Computed values

Calculations on a (001)-oriented cristobalite-type GeO$_2$ surface in P4$_1$2$_1$2 (9.1 Å thick film) with PBEsol yield an ionization energy of 8.13 eV.
Calculations on a (001) surface slab of MgAg$_2$ (t$_{film}$ ≈ 10 Å, surface ∥ parent {0001}_hex) with r2SCAN+D3(BJ) yield a density of states within about 0.2 eV of the Fermi level of 0.291 states/eV per atom.
With PBE, we obtain for the (010) surface of PtNiGeSi in Pmc21 (17.9 Å film) a mean distance to the nearest neighbour of 2.376 Å, a distance between the film's outermost nuclei of 16.58 Å and a shortest distance between two atoms of 2.321 Å.
Calculations on TiAl in P$\bar{3}$m1 with PET-OMat-S (machine-learned potential) yield a volume of 16.8 Å³/atom.
Calculations on alpha-MoGe$_2$ with LDA yield a density of states within about 0.4 eV of the Fermi level of 0.141 states/eV per atom.
Calculations on InGa$_3$PSb$_3$ in R3m with r²SCAN (remark: doubtful: it includes the strain energy of another functional's geometry) yield an energy of formation of -0.24 eV/atom.
With PBEsol, we obtain for a (110) surface slab of Cs$_2$PtBr$_6$ (roughly 8 Å in thickness, outermost Br sites occupied by I) a mean distance to the nearest neighbour of 2.773 Å, a height between the outermost atoms of 7.594 Å and a distance from a replaced site to the nearest atom of the rest of the film of 2.628 Å.
With PBEsol, we obtain for Mg$_2$CdZn$_3$O$_6$ in P31m a lattice constant a of 5.732 Å, a lattice constant c of 5.242 Å, a density of 5.045 g/cm³, a mean distance to the nearest neighbour of 1.980 Å and a shortest distance between two atoms of 1.943 Å.
With HSE06@PBE, we obtain for a (100)-oriented CaZnBiF surface in P4/nmm (8.4 Å thick film) an ionization energy of 2.92 eV.
With LDA, we obtain for a sheet of InS in C2/m (2 layers) a calculated smallest direct gap of 1.930 eV. When bulk InS (Pnnm) is measured, the smallest direct gap is 2.44 eV (single crystal, 300 K, optical measurements).
Calculations on a neutral N vacancy (next to 1 Hf, 3 Ti and 2 Zr) in HfZrTi4N6 in C2/m (24-atom cell, from the pure elements) with PET-OMAD-S (machine-learned potential) yield a defect formation energy of 3.03 eV.
With r²SCAN, we obtain for $\mathrm{H_{i}}^{×}$ in MoAl$_5$ in P6$_3$22 (periodic cell with 36 atoms) a largest shift of a host atom of 0.081 Å.
With PBE, we obtain for a (010)-oriented WMoO$_4$ surface in Cmmm (7.0 Å thick film) a density of states within about 0.2 eV of the Fermi level of 0.414 states/eV per atom.
Calculations on $\mathrm{Pd_{Au}}$ in AuCo$_2$Sn in P$\bar{6}$m2 (12.5% Pd doping) with PBE yield a density of states within about 0.4 eV of the Fermi level of 1.097 states/eV per atom, a spin polarisation near the Fermi level of -55.19 %, a net spin moment of the cell of 18.67 μB and a largest spin moment on one atom of 1.190 μB.
With PBEsol, we obtain for Pd$_4$GeSi in C2/m a shortest distance between two atoms of 2.433 Å.
Calculations on monoclinic Y$_2$O$_3$ in C2/m with BLYP yield a calculated widest gap near the Fermi level of 4.084 eV and a calculated gap between filled and empty levels of 4.084 eV. As measured, Y2O3 (bixbyite, Ia-3) has a band gap of 5.5 eV.
With SevenNet-l3i5 (machine-learned potential), we obtain for Ga$_3$Al$_3$P$_2$As$_4$ in P3m1 a shear modulus (Hill average) of 32.35 GPa, a Young's modulus (Hill average) of 83.55 GPa, an elastic constant C11 of 113.8 GPa, an elastic constant C12 of 48.90 GPa, an elastic constant C13 of 36.15 GPa and an elastic constant C33 of 131.1 GPa.
With revPBE, we obtain for a (001)-oriented NaCl-type LiH surface (4.0 Å thick film) (remark: doubtful: it includes the strain energy of another functional's geometry) a surface energy of 0.24 J/m2.
Calculations on $\mathrm{V_{Cd}}^{×}$ in CdZnSiO$_4$ in I2$_1$2$_1$2$_1$ (periodic cell with 28 atoms) with PBE yield a net spin moment of the cell of 2 μB and a largest spin moment on one atom of 0.249 μB.
Calculations on $\mathrm{Fe_{i}}^{×}$ in Fe in I4/mmm (biaxial ε$_∥$ = -1% on (001), 32 atoms/cell) with PBE (remark: doubtful) yield a largest shift of a host atom of 0.941 Å.
Calculations on a (110)-oriented diamond-cubic Ge surface in Fd$\bar{3}$m (H-capped slab of thickness 4.0 Å) with PBEsol yield an electron affinity of 3.09 eV.
Calculations on a (100)-oriented HfTiO$_4$ surface in I$\bar{4}$m2 (7.8 Å thick film) with PBEsol yield a calculated band gap of 3.07 eV. In experiments on HfTiO4 (orthorhombic, Pbcn), the optical gap is 3.42 eV (film, annealed, indirect allowed transition, XPS Hf:Ti 0.38:0.62, optical absorption).
Calculations on $\mathrm{V_{Hf}}^{×}$ in Hf$_3$Cu$_4$Ge$_2$ in P$\bar{6}$2m (27-atom supercell, elemental reference states) with LAK (remark: doubtful: it includes the strain energy of another functional's geometry) yield a defect formation energy of 2.15 eV.
Calculations on CoAuIn$_2$ in Cmmm with PBE (remark: doubtful) yield a net moment of 0.24 μB/atom.